crystal	symmetry	method	volume per atom [Å³/atom]	lab value
CaP	P-62m	GGA-PBEsol	23.4	-
PtIn4Ga	P4/mmm	r²SCAN-L	23.6	-
orthorhombic F6 Pb2 Sr1	Immm, No. 71	r²SCAN+rVV10	16.7	-
orthorhombic Ca1 Ir1 Ru1	Imma, No. 74	GGA-PBEsol	17.3	-
trigonal Cu1 F6 Li1 Na1	P312, No. 149	SevenNet-0 (machine-learned potential)	12.3	-
trigonal Co1 Ir1 O6 Sr1	P312, No. 149	GGA-PBEsol	12.8	-
hexagonal Gd1 Os2	P6_3/mmc, No. 194	MACE-MPA-0 (machine-learned potential)	18.3	volume 18.05 Å³/atom (diffraction)
orthorhombic Au2 Co2 Cu1 Hf3	Ama2, No. 40	r²SCAN	16.3	-
tetragonal Br1 Cl2 Rb1 Sr1	P4/mbm, No. 127	r²SCAN	35.4	-
SiSe	Cmc21	r²SCAN+D3(BJ)	24.3	-
WGaSe4	C2/m	revTPSS	21.4	-
orthorhombic Cu4 In5 Pb1 Ti6	Amm2, No. 38	r²SCAN+rVV10	17.2	-
CuSbSF2	Cmcm	mBEEF	18.5	-
monoclinic I2 Sr2 Te1	C2/m, No. 12	HSE06+D3	42.9	-
hexagonal Ag3 Mg3 Pd2	P-62m, No. 189	r²SCAN	17.2	-
monoclinic Pb6 S3 Sn2 Te5	Cm, No. 8	PET-MAD-S 1.6 (machine-learned potential)	32.5	-